First-principles data

orthorhombic intermetallic Li4Ba3Bi4 (space group #71), axes a < b < c by r2SCAN (remark: without dispersion, so weakly bound layers or chains may lie too far apart) => unit-cell edge length a 5.109 Å, b 7.858 Å, unit cell dimension c 16.823 Å
Y5Ge3 (space group P63/mcm) by r2SCAN => unit-cell edge length a 8.497 Å, unit cell dimension c 6.443 Å [lab value: a = 8.47, c = 6.35 Å (hexagonal)]
polar orthorhombic (Pca21) ZrO2 with Gd on 6.25% of the cation sites and compensating vacancies on 1.56% of the O sites, (001) film at -2% biaxial strain, one quasi-random Zr30Gd2O63 cell by r2SCAN (remark: not checked against measurements) => cell parameter a 5.186 Å, lattice parameter b 4.997 Å, c-axis length 5.207 Å
polar orthorhombic (Pca21) ZrO2 with Gd on 6.25% of the cation sites and Ta on 6.25% of the cation sites, stress-free, one quasi-random Zr28Gd2Ta2O64 cell by r²SCAN+rVV10 (remark: not checked against measurements) => cell parameter a 5.279 Å, lattice parameter b 5.075 Å, c-axis length 5.096 Å
zinc blende ZnO with Li on 16.7% of the cation sites and B on 16.7% of the cation sites, stress-free, one quasi-random Zn32Li8B8O48 cell by r2SCAN (remark: not checked against measurements) => cell parameter a 4.407 Å
rocksalt-structured GaN with 25% of its cation sites taken by Mg and 25% by Si, stress-free, one quasi-random Ga24Mg12Si12N48 cell by LDA (remark: not checked against measurements) => cell parameter a 4.137 Å
(Zn, Si) co-doped layered hexagonal AlN with 16.7% Zn and 16.7% Si on the cation sites, layers held flat, stress-free, one quasi-random Al32Zn8Si8N48 cell by r²SCAN+rVV10 (remark: not checked against measurements) => cell parameter a 3.280 Å, c-axis length 4.209 Å
wurtzite GaN containing 8.33 at.% lutetium relative to total cations, (0001) film at +3% biaxial strain, one quasi-random Ga44Lu4N48 cell by PBEsol (remark: not checked against measurements) => cell parameter a 3.322 Å, c-axis length 5.115 Å
O-doped rock-salt (Fm3̄m) AlN with 12.5% O on the anion sublattice and 4.17% charge-compensating vacancies on the cation sublattice, stress-free, Al46N42O6 cell by r2SCAN (remark: not checked against measurements) => cell parameter a 4.030 Å
cubic zinc-blende AlN with 12.5% of the cations substituted by Mg and 12.5% by Si, stress-free, one quasi-random Al36Mg6Si6N48 cell by r²SCAN+rVV10 (remark: not checked against measurements) => cell parameter a 4.374 Å
polar orthorhombic (Pca21) Hf0.5Zr0.5O2 with Ga on 12.5% of the cation sites and compensating vacancies on 3.12% of the O sites, (001) film at 0% biaxial strain, one quasi-random Hf14Zr14Ga4O62 cell by PBEsol (remark: not checked against measurements) => cell parameter a 5.244 Å, lattice parameter b 5.013 Å, c-axis length 5.056 Å
ZrO2:Ti (Pca2₁, Ti on 12.5% of cation sites), (001) film at +2% biaxial strain, one quasi-random Zr28Ti4O64 cell by PBEsol (remark: not checked against measurements) => cell parameter a 5.346 Å, lattice parameter b 5.107 Å, c-axis length 5.003 Å
polar orthorhombic (Pca21) ZrO2 with Bi on 12.5% of the cation sites and compensating vacancies on 3.12% of the O sites, stress-free, one quasi-random Zr28Bi4O62 cell by PBEsol (remark: not checked against measurements) => cell parameter a 5.332 Å, lattice parameter b 5.104 Å, c-axis length 5.127 Å
perovskite-phase CaTiO3 with Sc occupying 1 of the Ti sites and F occupying 1 of the O sites in 8 formula units, lowest arrangement found, stress-free, space group P1, pseudocubic axes a ≤ b ≤ c by r²SCAN+rVV10 (remark: not checked against measurements) => lattice parameter along the a axis 3.819 Å, b 3.829 Å, cell length c 3.845 Å, formula-unit volume 56.21 Å³, average cation–anion–cation bond angle between linked octahedra 152.7 deg, maximum lattice angle deviation from 90° 1.2 deg
polar orthorhombic (Pca21) HfO2 with Cr on 6.25% of the cation sites and compensating vacancies on 1.56% of the O sites, stress-free, one quasi-random Hf30Cr2O63 cell by PBEsol (remark: not checked against measurements) => cell parameter a 5.220 Å, lattice parameter b 5.009 Å, c-axis length 5.026 Å
rock salt Zn0.67Mg0.33O with Be on 16.7% of the cation sites, stress-free, one quasi-random Zn24Mg16Be8O48 cell by PBEsol (remark: not checked against measurements) => cell parameter a 4.220 Å
rock-salt ScBi (space group Fm-3m) by r2SCAN (remark: without dispersion, so weakly bound layers or chains may lie too far apart) => unit-cell edge length a 6.011 Å [lab value: a = 5.95 Å (NaCl type)]
γ-ZrH (space group P42/mmc) by r2SCAN => unit-cell edge length a 3.248 Å, unit cell dimension c 4.973 Å [lab value: a = 3.243, c = 4.948 Å (diffraction)]
wurtzite GaN containing 16.7 at.% lutetium relative to total cations, (0001) film at -2% biaxial strain, one quasi-random Ga40Lu8N48 cell by r²SCAN+rVV10 (remark: not checked against measurements) => cell parameter a 3.200 Å, c-axis length 5.310 Å
wurtzite-type AlN with magnesium substituted on 8.33% and tin on 8.33% of the cation sites, stress-free, one quasi-random Al40Mg4Sn4N48 cell by LDA (remark: not checked against measurements) => cell parameter a 3.141 Å, c-axis length 5.016 Å
wurtzite-type AlN with zinc substituted on 6.25% and tungsten on 2.08% of the cation sites, stress-free, one quasi-random Al44Zn3WN48 cell by PBEsol (remark: not checked against measurements) => cell parameter a 3.131 Å, c-axis length 5.001 Å
O-deficient orthorhombic Pca2_1 Hf0.75Zr0.25O2 with uncompensated vacancies on 6.25% of the O sites, stress-free, one quasi-random Hf24Zr8O60 cell by r2SCAN (remark: not checked against measurements) => cell parameter a 5.247 Å, lattice parameter b 5.040 Å, c-axis length 5.040 Å
rutile TiO2/HfO2 (110) superlattice, 2 and 1 cation planes in turn, stress-free, space group P-1, the ideal rutile cell's axes a ≤ b by r²SCAN+rVV10 (remark: not checked against measurements; the rutile cell can't hold a distortion that may lower it) => lattice parameter along the a axis 4.686 Å, b 4.696 Å, cell length c 3.062 Å, formula-unit volume 33.67 Å³, maximum lattice angle deviation from 90° 1.4 deg
anatase-type TiO2 with Ti-site co-doping by 4 Ga and 4 Ta per 8 formula units, lowest arrangement found, stress-free, space group P2/c, the ideal anatase cell's axes a ≤ b by LDA (remark: not checked against measurements) => lattice parameter along the a axis 3.789 Å, b 3.789 Å, cell length c 9.930 Å, formula-unit volume 35.64 Å³, maximum lattice angle deviation from 90° 0.2 deg